Computed values

PBEsol gives a Po-on-Te substitution (site 2 of 2) in Sn6S2SeTe3 (C2/m, #12) (1 of 9 replaced) a ΔE_sub of 0.36 eV.
PBEsol gives Si substituting for Sb in IrSbTe (P213) (1 in 8) (remark: doubtful) a ΔE_sub of 0.67 eV.
HSE06 gives the neutral S vacancy (site 3 of 3) in Pb4SnS5 (C2/m, #12) (calculated in a cell of 30 atoms) a calculated widest DOS gap near the Fermi level E_F of 0.395 eV and a calculated E_LUMO − E_HOMO of 0.395 eV. Experiment gives undoped Pb0.8Sn0.2S (alloy, Pnma) a band gap of 1.22 eV (295 K, diffuse reflectance).
PBEsol predicts that the (010) surface of CoAl2Si2 (C2/m) (3.7 Å film) has a calculated VBM–CBM gap of 0.00 eV.
SevenNet-l3i5 (machine-learned potential) predicts that a neutral Na vacancy in NaLiNb2Se4 (P-3m1) (32-atom cell, from the pure elements) has a ΔE_f of 0.96 eV.
HSE06 gives a (001) surface slab of Lu2ZrO5 (roughly 11 angstroms thick, using the ordered phase's crystallographic axes) a calculated lowest direct band-gap energy E_dir of 4.620 eV.
r2SCAN-L gives TiSnSe2Te2 (P2/m, #10) a N(E) within ~0.2 eV of E_F of 0.357 states/eV per atom.
PBEsol predicts that a (110) slab of Y2ScAg (P4/mmm, #123) (4.9 Å thick layer) has a N(E) within ~0.2 eV of E_F of 1.764 states/eV per atom.
HSE12s predicts that the (100) surface of K2NaNbO4 (I-4) (5.7 Å film) has a calculated lowest direct band-gap energy E_dir of 5.210 eV.
PBEsol gives a (10-11) slab of Fe8Al3 (R-3m, #166) (3.4 Å thick layer) a γ_surf of 2.66 J m-2.
HISS gives a (100) slab of AgCd2AlSe4 (I-42m, #121) (12.0 Å thick layer) a calculated lowest direct band-gap energy E_dir of 2.331 eV.
Stillinger-Weber (force field) predicts that Zn4CdS4Se (I-4, #82) has a Debye temperature (elastic) of 321.6 K.
r²SCAN gives a Se-on-P substitution in Ga3NP2 (Imm2, #44) (1 of 10 replaced) a unit-cell parameter a of 3.673 angstrom, a b lattice parameter of 10.97 angstrom, a unit-cell parameter c of 5.101 angstrom, a mean distance between the dopant and its 4 nearest neighbours of 2.499 angstrom and a relative change in volume per atom of 1.442 %.
HSE06 gives an O-on-N substitution (site 2 of 4) in HfZr6N7 (I4/mmm, #139) (7.14% O doping) a N(E) within ~0.4 eV of E_F of 0.287 states/eV per atom.
r²SCAN gives a freestanding sheet of NbSn3S8 (C2/m, #12) (2L) (remark: doubtful: the cells may differ in a second way, such as a distortion that only some of them made, so their differences needn't come from the stated change) a workfunction of 5.79 eV.
PBEsol predicts that a (11-20) surface slab of Ni3GeSi (≈8-Å-thick layer with the outermost Ge substituted by Pd, indices in the ordered crystal's lattice basis) has a workfunction of 5.07 eV.
PBEsol gives Cu2HgSnSe3S (Cm) an atomic volume of 23.4 A^3/atom.
rev-vdW-DF2 gives Ge3SSe5 (P31m, #157) an elastic stiffness c44 of 8.82 GPa, a maximum zone-centre phonon frequency ω_max of the modelled cell of 301.2 1/cm and a Hill-averaged Poisson ratio of 0.297.
r²SCAN predicts that the neutral O vacancy (site 2 of 4) in Na2MnSiO4 (Pc, #7) (calculated in a cell of 32 atoms) has a largest displacement magnitude among host-lattice atoms of 0.325 angstrom.
r²SCAN gives Sr2Ir3AgSn4 (P-4m2, #115) a unit-cell parameter a of 4.598 angstrom and a unit-cell parameter c of 10.86 angstrom.
PBEsol+DMFT gives a neutral Fe antisite on the Ag site in FePd9Ag2 (P4/mmm, #123) (calculated in a cell of 24 atoms) a long-time d-shell moment in the paramagnet (maximum over sites) of 3.056 μB and a max. d-shell μ_inst of 3.155 μB.
r²SCAN gives Zn4InPbSi2As8 (Amm2, #38) a N(E) within ~0.4 eV of E_F of 0.299 states/eV per atom and an energy relative to the composition-weighted average of Zn2InSiAs4 and Zn2PbSiAs4 in their I-42m forms of -1.410 meV per atom.
HSE06 predicts that a (10-10) slab of Hf2V3Fe (P63/mmc, #194) (13.3 Å thick layer) has a calculated VBM–CBM gap of 0.00 eV.
PBEsol gives a Mn-on-Cu substitution in TaCuAl6 (P4/mmm, #123) (1 of 4 replaced) a ΔE_sub of -1.22 eV.